A15 Nb3Sn (Pm-3n): theory against experiment

Lattice constant a. Calculations give 5.284 Å with optB86b-vdW, 5.256 Å with DFT-PBEsol, 5.341 Å with revPBE, 5.28 Å with PBE0, 5.317 Å with DFT-PBE, 5.294 Å with r2SCAN+D4, 5.279 Å with DFT-HSE06, 5.255 Å with PBE+D3, 5.221 Å with revPBE+D3, 5.353 Å with rVV10, 5.221 Å with DFT (LDA), 5.303 Å with DFT-r2SCAN, 5.326 Å with BEEF-vdW and 5.251 Å with AM05. Measurements give 5.29 Å (A15, annealed at 1200 C), 5.3 Å (cubic, 300 K, X-ray diffraction), 5.289 Å and 5.29 Å (powder, 288 K, pulverized single crystal, X-ray diffraction).

Debye temperature. Calculations give 244 K with rev-vdW-DF2, 227 K with revPBE, 244 K with rVV10, 264 K with AM05, 225 K with optB88-vdW, 284 K with revPBE+D3, 224 K with RPBE, 235 K with DFT-PBE, 119 K with PBE0, 265 K with DFT (LDA), 257 K with DFT-PBEsol, 265 K with PBE+D3, 257 K with vdW-DF-cx and 242 K with BEEF-vdW. In the lab it is 234 K (A15), 230 K and 228 K (calorimetric, low-temperature limit).

Superconducting temperature. Calculations give 22.9 K with anisotropic Eliashberg theory in r2SCAN, 32.1 K with anisotropic Eliashberg theory in PBEsol, 33.7 K with isotropic Eliashberg theory in PBEsol and 22.3 K with isotropic Eliashberg theory in r2SCAN. In the lab it is 18.3 K (maximum value) and 18.2 K.